{"formula": "NaAuGa", "sg": "No. 44", "xc": "r2SCAN, from the Fermi surface", "mean free-carrier plasma frequency ωpl [eV]": 4.72}
{"formula": "TaW3C4", "sg": "P-6m2", "xc": "DFT-r2SCAN", "formation energy from the elements [eV/atom]": -0.19}
{"formula": "ordered Cd₀.₅Zn₀.₅Te", "sg": "No. 115", "xc": "DFT-r2SCAN", "formation energy from the elements [eV/atom]": -0.56}
{"formula": "CsTaF₆", "sg": "No. 148", "case": "gap: HSE06, wavelength: 589, thickness: 500", "xc": "an independent-particle absorption spectrum (r2SCAN, shifted to HSE06's gap)", "remark": "on HSE06's gap", "α(589 nm) [per μm]": 0.00, "theoretical maximum solar cell efficiency for a film 500 nm thick [%]": 0.0, "real refractive index (589 nm)": 1.50, "birefringence Δn at 589 nm": 0.012, "Abbe value": 73.6}
{"formula": "BaSrNH", "sg": "No. 160", "xc": "DFT-r2SCAN", "formation energy from the elements [eV/atom]": -0.67}
{"formula": "K₂Si₂O₅", "sg": "No. 9", "case": "gap: G0W0", "xc": "the Bethe-Salpeter equation (on r2SCAN's bands, from G0W0's gap)", "calculated excitation energy of the lowest bright exciton (using the G0W0 quasiparticle gap) [eV]": 6.81}
{"formula": "LaOS", "sg": "No. 64", "xc": "DFT-r2SCAN", "ρ_calc [g/cc]": 5.29, "decomposition energy ΔEd (compound minus competing phases) [meV atom⁻¹]": -2, "cohesive energy [eV/atom]": 6.14}
{"formula": "Sr3Zn2In4P6", "sg": "R-3m", "xc": "DFT-r2SCAN", "net magnetization [Bohr magnetons per atom]": 0.00}
{"formula": "MgCdSn₂P₄", "sg": "No. 121", "xc": "DFT-r2SCAN", "ρ_calc [g/cc]": 4.11, "decomposition energy ΔEd (compound minus competing phases) [meV atom⁻¹]": 20, "cohesive energy [eV/atom]": 3.13}
{"formula": "Rb2AgBi", "sg": "P63/mmc", "xc": "r2SCAN+rVV10", "formation energy from the elements [eV/atom]": -0.29}
{"formula": "SnNbS2", "sg": "P63/mmc", "xc": "DFT-r2SCAN", "mean atomic volume [Å³/atom]": 21.2, "expt.": "volume 20.78 Å³/atom (diffraction)"}
{"formula": "Ba₃SrTi₃GeO₁₂", "sg": "No. 4", "xc": "DFT-r2SCAN", "net magnetization [Bohr magnetons per atom]": 0.00}
{"formula": "PbBiO₂Cl", "sg": "No. 107", "xc": "DFT-r2SCAN", "calculated smallest direct gap [eV]": 2.39, "expt.": "PbBiO2Cl (alloy, I4/mmm): band gap 2.4 eV (absorption edge in diffuse reflectance at ambient pressure)"}
{"formula": "PdAlGe", "sg": "F-43m", "xc": "DFT-r2SCAN", "ρ_calc [g/cc]": 6.62, "decomposition energy ΔEd (compound minus competing phases) [meV atom⁻¹]": 167, "cohesive energy [eV/atom]": 4.31, "total DOS at the Fermi energy [per eV per atom]": 0.35}
{"formula": "α-B₂O₃", "xc": "DFT-HSE06", "formation energy from the elements [eV/atom]": -2.47, "expt.": "formation enthalpy -1272.8 kJ/mol (hexagonal, 298 K)"}
{"formula": "CsMgSb", "sg": "No. 129", "xc": "G0W0 with spin-orbit coupling", "calculated Eg [eV]": 1.63}
{"formula": "LuCo₃O₆", "sg": "No. 63", "xc": "DFT-r2SCAN", "net magnetization [Bohr magnetons per atom]": 0.00}
{"formula": "Ni3CoO4", "sg": "Cmmm", "xc": "r2SCAN+U", "net magnetization [Bohr magnetons per atom]": 0.12}
{"formula": "B2 ZrOs", "xc": "phonons alone in r2SCAN, at 300 K", "electron mean free path at 300 K [nm]": 58.4}
{"formula": "MgRuGe", "sg": "No. 129", "xc": "DFT-PBEsol", "ρph(300 K) along the most conductive axis [uOhm cm]": 16.38, "resistivity anisotropy ρ_max/ρ_min": 6.26, "electron-phonon resistivity at 77 K in the Ziman approximation [uOhm cm]": 3.46, "temperature coefficient of the phonon-limited resistivity at 300 K [% per K]": 0.36, "electron mean free time in the Drude model at 300 K [fs]": 24.1, "unscreened plasma energy ħω_p calculated with the PBEsol functional [eV]": 2.98}
{"formula": "Tl2HgI4", "sg": "I-42m", "xc": "DFT-HSE06", "calculated Eg [eV]": 2.10}
{"formula": "Au₃Sc₂InO₆", "sg": "No. 193", "xc": "r2SCAN+rVV10 with independent particles and HSE06's gap, at long wavelengths", "long-wavelength birefringence in the independent-particle approximation": 0.237, "n(0) (IPA)": 2.43}
{"formula": "Ni₂TaTe₃", "sg": "No. 11", "xc": "r2SCAN+rVV10", "ρ_calc [g/cc]": 8.28, "decomposition energy ΔEd (compound minus competing phases) [meV atom⁻¹]": 2, "cohesive energy [eV/atom]": 4.66, "total DOS at the Fermi energy [per eV per atom]": 0.38}
{"formula": "Sc2ZrIn", "sg": "P4/mmm", "xc": "DFT-r2SCAN", "mean atomic volume [Å³/atom]": 23.0}